Computed values

## bismuth oxyselenide [#139], -3% biaxial strain in the (110) plane
r²SCAN results
volume per atom: 17.9 A^3/atom
expt.: unstrained Bi2O2Se (I4/mmm): volume 18.49 Å³/atom (diffraction)

## H2HgNCl [Pmma], +0.5% uniaxial strain along [010]
LDA results
remark: without LO-TO splitting
highest-frequency Γ mode without LO–TO splitting: 3114 cm-1

## Nb2Ni3Co [R-3m]
HSE results
DOS within ~0.2 eV of E$_{F}$: 1.030 states/eV per atom

## In2Ga5P6Sb [R3m], on the lattice of In2Ga5As6Sb
r²SCAN results
mean nearest-neighbor separation: 2.467 Å
average distance from the P site to its 4 nearest neighbors: 2.516 Å

## ZrBi$_{2}$BaO$_{6}$ [#148], at 3 GPa
PET-OMat-S (machine-learned potential) results
volume per atom: 17.3 A^3/atom

## Mg2MnHgTe4 [P3m1], on the lattice of Mg2CdHgTe4
HSE results
frequency of the lowest Γ-point optical mode (negative values denote imaginary frequencies): 24.28 cm-1

## Sc$_{2}$Lu$_{2}$S$_{4}$Br$_{3}$Cl [#42]
r²SCAN+D3(BJ) results
hole conductivity effective mass (directional harmonic mean): 0.637 m0
ω$_{max}$(Γ) of the simulation cell: 357.0 cm-1
alloy formation enthalpy from the Pmm2 parent compounds LuScS$_{2}$Br$_{2}$ and LuScS$_{2}$Cl$_{2}$: 2.811 meV per atom

## Sc2Co2MnRuGe4 [C222]
LDA results
remark: not the ground state; doubtful
ΔE$_{f}$: -0.50 eV atom⁻¹

## VAu$_{3}$Te$_{4}$ [#215]
LDA results
frequency of the lowest Γ-point optical mode (negative values denote imaginary frequencies): 36.65 cm-1

## Er3InN [Pm-3m]
GGA-PBEsol results
remark: doubtful
DOS within ~0.2 eV of E$_{F}$: 2.641 states/eV per atom

## coesite (silica) [#15], -0.5% biaxial strain in the (010) plane
rev-vdW-DF2 results
calculated direct gap E$_{g}$,dir: 6.010 eV
expt.: unstrained SiO2 (P42/mnm): optical gap 8.75 eV (single crystal, 290 K, optical absorption threshold)

## ScNaS$_{2}$ [#164]
GGA-PBEsol results
volume per atom: 19.9 A^3/atom

## Cu$_{3}$Ni$_{2}$ [#166]
LDA results
total magnetic moment per atom: 0.00 Bohr magnetons per atom

## YSr$_{2}$Ba [#123]
GGA-PBEsol results
c$_{13}$: 13.12 GPa
c$_{33}$: 15.99 GPa
c$_{44}$: 15.01 GPa
free-carrier plasma energy averaged over all directions: 1.991 eV
unscreened plasma energy in the basal plane: 2.205 eV
c-axis Drude plasma frequency: 1.472 eV

## half-Heusler IrZrSb
GGA-PBEsol results
volume per atom: 20.7 A^3/atom

## C54 titanium disilicide, +2% biaxial strain in the (010) plane
r²SCAN results
electron-phonon resistivity at 300 K: 12.9 μΩ·cm
expt.: unstrained TiSi2 (Fddd): resistivity 16.7 μΩ cm (bulk)

## AlMo$_{2}$Ti [#216]
TPSS results
DOS within ~0.2 eV of E$_{F}$: 1.068 states/eV per atom
average Fermi velocity: 2.458 10⁵ m/s

## BiMn$_{2}$S [#166]
GGA-PBEsol results
frequency of the lowest Γ-point optical mode (negative values denote imaginary frequencies): 92.08 cm-1

## InIrZrMg [#216]
HSE results
calculated direct gap E$_{g}$,dir: 1.842 eV

## GaAl$_{7}$Sr$_{2}$S$_{14}$ [#1]
HSE results
ω$_{max}$(Γ) of the simulation cell: 525.2 cm-1
alloy formation enthalpy from the C2/c parent compounds SrGa$_{4}$S$_{7}$ and SrAl$_{4}$S$_{7}$: -0.127 meV per atom

## Al$_{3}$IrLa [#107]
GGA-PBEsol results
frequency of the lowest Γ-point optical mode (negative values denote imaginary frequencies): 68.45 cm-1

## PbSeS [#31]
sX-LDA results
calculated bandgap: 0.56 eV

## Cu$_{3}$Pd$_{2}$ [#12]
MACE-MPA-0 (machine-learned potential) results
volume per atom: 13.5 A^3/atom

## Ta2Li [P21/m], at 10 GPa
r²SCAN+SOC results
DOS within ~0.2 eV of E$_{F}$: 0.847 states/eV per atom